Sr2PdO3 (Immm, No. 71)
functional: PBEsol
cell volume per atom: 14.8 A^3/atom
experiment: volume 15.10 Å³/atom (diffraction)